DFT results

formula & symmetry & case & expt. & method & remark & highest Γ-point phonon frequency [cm-1] \\
\hline
tetragonal LaOSe$_{2}$Te & #129 & - & - & SevenNet-l3i5 (machine-learned potential) & without LO-TO splitting & 417 \\
TiCoGe & P63/mmc & on the lattice of MnCoGe & - & hybrid DFT (HSE06) & doubtful; without LO-TO splitting & 331 \\
trigonal Al$_{4}$AsB$_{2}$P$_{5}$ & #156 & +1.5% (0001) biaxial strain, out-of-plane dimension fixed & - & DFT (r2SCAN) & without LO-TO splitting & 705 \\
orthorhombic C$_{4}$Si$_{3}$W & #38 & -4.5% (001) biaxial strain, out-of-plane dimension fixed & - & DFT (r2SCAN) & without LO-TO splitting & 933 \\
ScPtNiGa & P-6m2 & - & - & DFT-PBEsol & without LO-TO splitting & 262 \\
orthorhombic BrI$_{2}$La & #63 & +3% biaxial strain parallel to (010) & - & r2SCAN+D3(BJ) & without LO-TO splitting & 154 \\
3R-silver indium oxide & - & - & highest zone-centre phonon 614 cm⁻¹ (3-layer polytype, powder, Raman) & PET-OMat-S (machine-learned potential) & without LO-TO splitting & 562 \\
monoclinic AgAuPt$_{2}$ & #10 & +2% (001) biaxial strain, out-of-plane dimension fixed & - & PET-MAD-S 1.6 (machine-learned potential) & without LO-TO splitting & 175 \\
orthorhombic GaNi$_{4}$Y & #65 & fixed YNi$_{4}$Si cell & - & PET-OMat-S (machine-learned potential) & without LO-TO splitting & 338 \\
tetragonal AlAsP$_{4}$Sb$_{4}$ & #119 & fixed In$_{4}$AlP$_{4}$As cell & - & hybrid DFT (HSE06) & without LO-TO splitting & 495 \\
hexagonal Al$_{4}$MgSr & #191 & under uniaxial strain of -1% in the [11-20] direction & - & DFT (r2SCAN) & doubtful: the k-mesh, or the interpolation on it, may be too coarse; without LO-TO splitting & 330 \\
trigonal CGaTaTi & #164 & -3% biaxial strain parallel to (0001) & - & DFT (r2SCAN) & without LO-TO splitting & 711 \\